Computed values

TiZr3O8 (Amm2) (under uniaxial strain of -1.5% in the [100] direction, other dimensions fixed) was studied in optB88-vdW (remark: doubtful), where its direction-averaged hole mass mh (harmonic mean) equals 1.671 m₀.

Ga7As2Sb5 (R3m) was studied in PET-MAD-S 1.6 (machine-learned potential) (remark: without LO-TO splitting), where its top zone-centre optical mode equals 259 cm^-1.

Within rSCAN, Zr2BiNaO6 (P4/mmm) is found to have a calculated minimum vertical band gap of 2.922 eV.

RuHf3N4 (R-3m) was studied in LDA, where its DOS within ~0.2 eV of EF equals 0.244 states/eV per atom.

Within r2SCAN, MgZrO3 (Pm-3m) is found to have a density of 3.986 g/cc, a mean nearest-neighbour distance of 2.211 Å, an a of 4.084 Å and a mean Mg-site bond distance (CN = 12) of 2.888 Å.

Nb3TiO8 (Immm) was studied in r2SCAN, where its DOS within ~0.4 eV of EF equals 0.346 states/eV per atom.

Bi3Sb5 (R3m) (under biaxial strain of -0.75% in the (0001) plane) was studied in PBE0 (remark: doubtful: the k-points may have missed a band edge, or a crossing of bands), where its calculated bandgap equals 0.94 eV.

Within PET-MAD-S 1.6 (machine-learned potential), TiSiO4 (F-43m) is found to have a volume per atom of 20.4 Å^3/atom.

ZnSnGe2N4 (Cm) was studied in vdW-DF (remark: doubtful: the gap is so narrow that the bands may be inverted), where its direction-averaged hole mass mh (harmonic mean) equals 0.805 m₀.

InS (P63/mmc) was studied in PBE+D3(BJ) (remark: without LO-TO splitting), where its top zone-centre optical mode equals 288 cm^-1. When InS (Pnnm) is measured, the highest zone-centre phonon is 317.6 cm⁻¹ (single crystal, 300 K, Raman scattering).

MnCd3O4 (Pm-3m) was studied in PBEsol (remark: doubtful), where its DOS within ~0.4 eV of EF equals 0.072 states/eV per atom.

NbTaLi2O6 (R-3) (under an applied pressure of 4 GPa) was studied in PBE, where its calculated bandgap equals 2.90 eV.

Within PET-OMat-S (machine-learned potential), NdLaH6 (R-3m) is found to have a Voigt–Reuss–Hill shear modulus of 30.93 GPa, a modulus of elasticity (Hill average) of 82.02 GPa, a C11 of 160.8 GPa, a C12 of 49.24 GPa, a C13 of 25.24 GPa and a C33 of 186.2 GPa.

A two-dimensional (2D) nanosheet of SnSe2 was studied in PBE, where its CBM effective mass equals 0.33 m₀.

Hf3Si3N8 (R3) was studied in HSE06@PBE, where its calculated minimum vertical band gap equals 4.022 eV.

Within PBE, Ga2In2PSb3 (R3m) is found to have a DOS within ~0.2 eV of EF of 0.089 states/eV per atom.

AlGaIn2O6 (R3) (-1.2% [1-100] uniaxial strain) was studied in PBE, where its CBM effective mass equals 0.22 m₀.

MoW2Si6 (C222) (under biaxial strain of +1% in the (001) plane) was studied in r2SCAN, where its elastic strain energy equals 3.597 meV per atom and its direction-averaged in-plane stress σip (positive for tension) equals 4.231 GPa.

Within PBE, SnZrSrCaO6 (P4/mmm) is found to have an E_form of -2.77 eV atom⁻¹.

VHf2WO8 (Pm) (with the lattice vectors of WTi2VO8) was studied in r2SCAN, where its DOS within ~0.4 eV of EF equals 0.207 states/eV per atom, its spin polarization near the Fermi level equals 66.79 % and its maximum atom-resolved spin moment equals 1.295 μB.

HfGeO4 (Cmmm) was studied in PBE, where its bulk modulus equals 208 GPa. Experiment gives HfGeO4 (I41/a) a bulk modulus of 242 GPa (high-pressure angle-dispersive powder X-ray diffraction).

MnTe (Cmcm) (-3% [010] uniaxial strain) was studied in MACE-MPA-0 (machine-learned potential) (remark: doubtful: it relaxed to a cell whose proportions differ from the given one's by over 8%), where its elastic strain energy equals 3.139 meV per atom and its uniaxial stress (tension positive) equals -1.399 GPa.

Within MACE-MPA-0 (machine-learned potential), NiSi2 (Fm-3m) (+0.75% biaxial strain in the (001) plane) (remark: without LO-TO splitting) is found to have a top zone-centre optical mode of 275 cm^-1.

Within PBE, SnPbSe2 (R-3m) is found to have a volume per atom of 28.8 Å^3/atom.

Ge2As2Te5 (P-3m1) (+4.5% biaxial strain in the (0001) plane, other dimensions held) was studied in HSE06@PBE, where its calculated bandgap equals 0.53 eV.

Within PBE, Ni20V3B6 (Fm-3m) is found to have a magnetization M of 0.00 μ_B/atom.

smithsonite (ZnCO3) (R-3c) (+1.6% biaxial strain in the (0001) plane) was studied in PBEsol, where its volume per atom equals 9.5 Å^3/atom. Experimentally, unstrained ZnCO3 (R-3c) has a volume of 9.39 Å³/atom (diffraction).

Ga2PSb (Ima2) was studied in PBEsol, where its volume per atom equals 24.1 Å^3/atom.

Within PBE, a two-dimensional (2D) nanosheet of As4Se4BrClI2 (uniaxial strain of +2.25% parallel to the shortest primitive vector, no Poisson relaxation) is found to have a direction-averaged hole mass mh (harmonic mean) of 1.124 m₀.

CoCuAl2 (P4/mmm) was studied in PBEsol (remark: without LO-TO splitting), where its top zone-centre optical mode equals 363 cm^-1.

Within r²SCAN+D3(BJ), moncheite (PtTe2) (+2% [0001] uniaxial strain) is found to have an a of 4.030 Å, a lattice parameter c of 5.349 Å, a density of 9.941 g/cc, a mean nearest-neighbour distance of 2.699 Å, a distance from platinum to the closest atom in its first coordination shell of 2.699 Å and a maximum first-shell Pt–neighbour separation r_max of 2.699 Å. Measurements on unstrained PtTe2 (CdI2 type, P-3m1) find a = 4.018, c = 5.212 Å. Measurements on unstrained PtTe2 (moncheite, P-3m1) find a density of 10.16 g/cm³.

Ba5Cl2Br8 (P4/n) was studied in r²SCAN+rVV10, where its calculated minimum vertical band gap equals 4.848 eV.